DFT results

La₃Pd₄As₄ [Immm] was studied in r2SCAN, where its computed bandgap equals 0.0 eV.
Within HSE06, C₁₂H₁₄Cl₂N₆O₄ [P1̄] is found to have a computed bandgap of 3.6 eV.
ZrRuIrIn [F-43m] was studied in HSE06, where its computed bandgap equals 0.0 eV.
Within HSE06, layered LiCrO2 [R-3m] is found to have a computed bandgap of 5.0 eV.
Sm6NiBr10 [P-1] was studied in r²SCAN+rVV10 (remark: 4f levels left out), where its computed bandgap equals 0.4 eV.
Within HSE06, Rb₂K₃AgBr₆ [C2/m] is found to have a computed bandgap of 4.3 eV.
Within r²SCAN+rVV10, GdPo [P-6m2] is found to have a computed bandgap of 0.0 eV.
Within HSE06, UOTe (uranium oxide telluride) [P4/nmm] is found to have a computed bandgap of 0.1 eV. As measured, it has a band gap of 0 eV (a metal, no gap).
Mg₃₀MnVO₃₂ [P4/mmm] was studied in HSE06, where its computed bandgap equals 3.1 eV.
Within HSE06, PdC₁₀N₂H₁₀Cl₂ [P1̄] is found to have a computed bandgap of 4.1 eV.
Within r²SCAN+rVV10, AgInAl₄Se₈ [C2] is found to have a computed bandgap of 1.2 eV.
RbK₃Te₂ [P4̄m2] was studied in HSE06, where its computed bandgap equals 2.9 eV.
Cs₄NdPm₃Se₈ [R3̄m] was studied in HSE06 (remark: 4f levels left out), where its computed bandgap equals 2.6 eV.
IrCuAu [P4/nmm] was studied in r2SCAN, where its computed bandgap equals 0.0 eV.
Within r2SCAN, Rb₂Ga₃ [I4/mmm] is found to have a computed bandgap of 0.3 eV.
Within r²SCAN+rVV10, Cs₂VPoSe₂ [C2/m] is found to have a computed bandgap of 0.8 eV.